First-principles data

* monoclinic Co4NiSi10 (space group C2/m, #12): DFT-PBE volume 12.9 Å³ per atom
* hexagonal TiC (space group P63/mmc, #194): DFT-PBE volume 12.1 Å³ per atom; vs measured: TiC (Fm-3m): volume = 10.13 Å³/atom (diffraction)
* monoclinic Mo3Al8 (space group C2/m, #12), -2% [010] uniaxial strain: DFT (r2SCAN) volume 14.8 Å³ per atom
* NiAs-type CrSb, in the ferromagnetic phase: DFT-PBEsol volume 19.3 Å³ per atom; vs measured: CrSb (P63/mmc): volume = 19.88 Å³/atom (diffraction)
* rhombohedral YAlO3 (space group R32, #155): DFT-PBEsol volume 11.3 Å³ per atom; vs measured: YAlO3 (P63/mmc): volume = 12.34 Å³/atom (diffraction)
* tetragonal ordered Ag2Sb0.5As0.5 (space group P4mm, #99): DFT-PBE volume 20.4 Å³ per atom
* monoclinic In3Ga3N4As2 (space group Cm, #8): DFT-PBEsol volume 16.7 Å³ per atom
* Al (space group Fm-3m): revPBE volume 16.7 Å³ per atom; vs measured: volume = 16.60 Å³/atom (diffraction)
* orthorhombic ordered Hf0.2Ti0.8N (space group Immm, #71), at p = 12 GPa: GFN1-xTB (tight binding) volume 8.9 Å³ per atom
* rutile CoF2, (001)-plane biaxial strain: -2.4%: DFT-PBE volume 11.7 Å³ per atom; vs measured: unstrained CoF2 (P42/mnm): volume = 11.68 Å³/atom (293 K, diffraction)
* hexagonal CrNb3S6 (space group P6322, #182), spin-unpolarized: DFT-PBEsol volume 16.3 Å³ per atom
* trigonal ordered Sc0.5In0.5N (space group P3m1, #156): PET-OMat-S (machine-learned potential) volume 12.3 Å³ per atom
* rhombohedral Au4Zn (space group R-3m, #166), (0001)-plane biaxial strain: -2.4%: MACE-MPA-0 (machine-learned potential) volume 17.2 Å³ per atom
* MgAgAs-type ErNiSb: DFT-PBEsol volume 20.4 Å³ per atom; vs measured: volume = 20.55 Å³/atom (diffraction)
* tetragonal CsAuI3 (space group I4/mmm): DFT (r2SCAN) volume 42.9 Å³ per atom; vs measured: volume = 41.49 Å³/atom (297 K, diffraction)
* orthorhombic Hf2ZrNbO8 (space group Pmm2, #25): DFT-PBE volume 11.2 Å³ per atom
* orthorhombic KBiF4 (space group Cmmm, #65): DFT (r2SCAN) volume 20.3 Å³ per atom
* tetragonal TiSi3O8 (space group P-4m2, #115): DFT (r2SCAN) volume 18.6 Å³ per atom
* trigonal LaGe2 (space group P-3m1, #164): PET-OMat-S (machine-learned potential) volume 24.4 Å³ per atom
* zinc-blende GaSb (space group F-43m, #216): DFT-PBEsol volume 28.6 Å³ per atom
* monoclinic PdNi2ZnSb4 (space group P2/m, #10), (100)-plane biaxial strain: -1.5%: MACE-MPA-0 (machine-learned potential) volume 19.4 Å³ per atom
* NiPdSi2 (space group P21/m): SevenNet-0 (machine-learned potential) volume 13.7 Å³ per atom
* cubic Fe3Si (space group Pm-3n, #223): DFT-PBEsol volume 11.0 Å³ per atom; vs measured: Fe3Si (Fm-3m): volume = 11.24 Å³/atom (diffraction)
* rhombohedral Cd2HfSnO6 (space group R3, #146): WC volume 13.1 Å³ per atom